In experiments on NaBr (Fm-3m), the band gap is 7.1 eV.
Q: What does an optimally tuned hybrid with spin-orbit coupling give for rock-salt NaBr (No. 225) (geometry: r2SCAN-rVV10)?
A: The theoretical smallest direct gap is 7.43 eV.

Measurements on Ga4Mn (Im-3m) find a Debye temperature of 389 K (cubic PtHg4 type, calorimetric, relaxation calorimetry).
Q: What does r²SCAN give for Ga4Mn (No. 229)?
A: The longitudinal sound velocity is 5.23 km/s, the shear wave velocity is 3.21 km/s and the ΘD is 407 K.

As measured, NaI (Fm-3m) has a volume of 33.90 Å³/atom (diffraction).
Task: estimate the AFQMC result for B1 NaI (geometry: r2SCAN-rVV10) (remark: in a supercell of 8 atoms, carried to the infinite crystal by the RPA).
Answer: mean atomic volume 33.0 Å³/atom

In the lab, CrH (P63/mmc) shows a formation enthalpy of -0.031 eV/atom (298 to 423 K).
Task: estimate the revTPSS result for hexagonal CrH (No. 194).
Answer: heat of formation 0.06 eV/atom

As measured, MnS2 (Pa-3) has a = 6.102 Å (pyrite, 293 K).
Q: What does HSE06+D3 give for hauerite (MnS2) (No. 205) (remark: D3 may have made this false)?
A: The length of lattice vector a is 6.001 angstrom.

In experiments on Cd2SrSb2 (P-3m1), a = 4.709, c = 7.822 Å (diffraction).
Q: What does r2SCAN+D4 give for Cd2SrSb2 (No. 164)?
A: The length of lattice vector a is 4.731 angstrom and the c is 7.832 angstrom.

Task: estimate the optB86b-vdW result for Y2C electride (No. 166).
Answer: heat of formation -0.37 eV/atom

Experiment gives CsH2PO4 (P21/m) a volume of 14.67 Å³/atom (diffraction).
Q: What does AM05 give for monoclinic CsH2PO4 (No. 11)?
A: The mean atomic volume is 15.1 Å³/atom.

In the lab, ZnErCsTe3 (Cmcm) shows a band gap of 2.12 eV (orthorhombic, approximate).
Task: estimate the vdW-DF2 result for ZnErCsTe3 (No. 63) (remark: 4f levels left out).
Answer: theoretical band gap 1.28 eV

As measured, RhSi (P21/c) has a volume of 13.04 Å³/atom (diffraction).
Q: What does HSE06 give for RhSi (No. 14)?
A: The mean atomic volume is 12.9 Å³/atom.

Task: estimate the r2SCANh result for kagome Bi5Ti3Cs.
Answer: length of lattice vector a 5.782 angstrom and c 9.758 angstrom

Task: estimate the BLYP result for BaIrO3 (Pm-3m).
Answer: spin moment at the Ir site 0.00 μ_B